PBEsol predicts that FePdAgIn (F4̄3m) (external pressure of 4 GPa) has a net magnetic moment of 0.77 μB/atom.

SevenNet-0 (machine-learned potential) gives elpasolite cesium lithium lanthanum chloride a formation energy of -2.23 eV/atom.

r2SCAN+rVV10 predicts that LiVO₂ (R3m) (remark: doubtful: it includes the strain energy of another functional's geometry) has a formation energy of -2.45 eV/atom.

r2SCAN predicts that Zr₃Al₃C₅ (P6₃/mmc) (biaxially strained by +1% in the (0001) plane) has a lattice constant a of 3.382 Å, a lattice constant c of 27.50 Å, a density of 5.056 g/cm³, a mean distance to the nearest neighbour of 2.154 Å, a shortest distance from Zr to its first shell of neighbours of 2.316 Å and a longest distance from Zr to its first shell of neighbours of 2.506 Å. Measurements on unstrained Zr3Al3C5 (P63/mmc) find a = 3.347, c = 27.642 Å (powder, X-ray diffraction) and a density of 5.02 g/cm³ (ceramic).

PBEsol gives SiGe5N8 (Pm) (-3% biaxial strain in the (001) plane) (remark: doubtful) a hole mass (harmonic mean over directions) of 2.723 m_e.

r2SCAN predicts that iridium(IV) oxide (Pa3̄) has a volume of 9.8 Å³/atom. In experiments on IrO2 (P42/mnm), the volume is 10.68 Å³/atom (diffraction).

PBE gives face-centered cubic elemental tantalum (remark: doubtful: it includes the strain energy of another functional's geometry) an energy relative to the P42/mnm structure of 245.6 meV/atom.

r2SCAN gives NiAg (R3̄m) (biaxially strained by +3% in the (112̄0) plane) a density of states at the Fermi level of 1.006 states/eV per atom and a mean Fermi velocity of 3.381 10⁵ m/s.

HSE06 gives Mo₃CrN₄ (C2/m) a net magnetic moment of 0.00 μB/atom.

optB88-vdW gives SnReS4 (P-6m2) (-3% uniaxial strain along [1-100]) a density of states within about 0.2 eV of the Fermi level of 0.359 states/eV per atom.

PET-MAD-S 1.6+D3(BJ) (machine-learned potential) predicts that Hf₂ZrTiO₈ (C222) (biaxially strained by +1.5% in the (001) plane) has a lowest optical phonon at the zone centre (negative if imaginary) of 91.22 cm⁻¹.

PBE gives Ni₃SSe₂ (Cmcm) a density of states within about 0.4 eV of the Fermi level of 1.047 states/eV per atom.

PET-OMAD-S (machine-learned potential) predicts that GaAlAsSb (R3m) has a formation energy of -0.19 eV/atom.

PBEsol gives Hf₂Sn₂S₇Te (Cm) (external pressure of 4 GPa) a volume of 21.9 Å³/atom.

r2SCAN+rVV10 predicts that In₂AlSb₃ (P3m1) has a calculated smallest direct gap of 0.603 eV.

SevenNet-l3i5 (machine-learned potential) predicts that In₃As₂Sb (P3m1) has a volume of 32.0 Å³/atom.

MACE-MPA-0 (machine-learned potential) predicts that PtTi₃Si₄ (Amm2) has a lowest optical phonon at the zone centre (negative if imaginary) of 92.81 cm⁻¹.

PET-OMat-S (machine-learned potential) gives HfZrVN₃ (P3m1) a bulk modulus of 233 GPa.

PBE gives ordered Hf₀.₅Ti₀.₅O₂ (I4̄m2) (biaxially strained by +0.75% in the (001) plane) a lowest optical phonon at the zone centre (negative if imaginary) of -169.1 cm⁻¹, a mean electronic relative permittivity of 5.408, a long-wavelength refractive index (mean over directions) of 2.325 and a birefringence (extraordinary less ordinary index) of -0.143. As measured, Hf0.5Ti0.5O2 (orthorhombic, Pbcn) has a refractive index of 2.2 (film, at 550 nm, annealed, XPS Hf:Ti 0.38:0.62).

WC gives CuAuSb (P4/nmm) a density of states within about 0.4 eV of the Fermi level of 0.361 states/eV per atom.

MACE-MPA-0 (machine-learned potential) gives Ir2PtCuAl8 (C222) a formation energy of -0.57 eV/atom.

revPBE predicts that rock-salt TaC (Fm-3m) has a bulk modulus of 324 GPa. In the lab, it shows a bulk modulus of 283 GPa (rock salt, single crystal, from measured single-crystal elastic constants).

PBEsol predicts that AsGa₂AlP₄ (P4̄m2) has a formation energy of -0.15 eV/atom.

WC gives Sr3Bi2O8 (R-3m) (remark: without LO-TO splitting) a highest zone-center phonon frequency of 700 cm-1.